Computed values

formula	symmetry	case	method	remark	result	experiment
CuZnPtHf	I$\bar{4}$m2	-	GGA-PBEsol	-	bulk modulus 169 GPa	-
CuNiRhTa	I$\bar{4}$m2	-	r²SCAN	-	density of states within about 0.2 eV of the Fermi level 0.438 states/eV per atom; mean Fermi velocity 4.868 10⁵ m/s	-
ordered CuIn$_{0.5}$Ga$_{0.5}$Se$_{2}$	I$\bar{4}$2m	-	optB88-vdW	-	formation energy -0.4 eV per atom	-
CdPbS$_{2}$	Pmn2$_{1}$	at p = 1 GPa	GGA-PBEsol	without LO-TO splitting	highest zone-center phonon frequency 260 cm⁻¹	-
CuCo$_{2}$Nb	Fm$\bar{3}$m	-	HSE06	doubtful: a missing or small moment may come from starting with too little spin, or none	formation energy 0.3 eV per atom	-
MgZnSi2N4	I-4	-	GGA-PBEsol	-	formation energy -1.1 eV per atom	-
Cu4Ni2Sn3Sb3	R32	+2% biaxial strain in the (11-20) plane	optB88-vdW	-	density of states within about 0.4 eV of the Fermi level 0.418 states/eV per atom	-
ordered SrTa$_{0.5}$Nb$_{0.5}$F$_{7}$	Pm	-	r²SCAN	-	mean distance from Ta to its 7 nearest neighbours 1.960 Å; mean distance from Nb to its 7 nearest neighbours 1.960 Å	-
GaInS$_{3}$	Cmc2$_{1}$	+1.5% equibiaxial strain in (010)	r²SCAN+D3(BJ)	-	energy relative to the unstrained cell 4.343 meV/atom; mean in-plane stress, positive in tension 2.042 GPa	-
Bi$_{2}$SrO$_{6}$	P$\bar{3}$1m	-	HSE06+BSE	-	binding energy of the lowest direct exciton 0.616 eV; energy of the lowest bright exciton 2.505 eV	-
L10 PdMn	P4/mmm	uniaxial strain ∥ [110]: -2.25%	r²SCAN	-	lattice constant a 3.150 Å; lattice constant c 2.999 Å; density 9.007 g/cm³; mean distance to the nearest neighbour 2.666 Å; shortest distance from Mn to its first shell of neighbours 2.666 Å; longest distance from Mn to its first shell of neighbours 3.150 Å	unstrained PdMn (P4/mmm): a = 2.877, c = 3.585 Å (diffraction)
AgAuPdY	I$\bar{4}$m2	-	WC	-	density of states within about 0.2 eV of the Fermi level 0.499 states/eV per atom; mean Fermi velocity 4.667 10⁵ m/s	-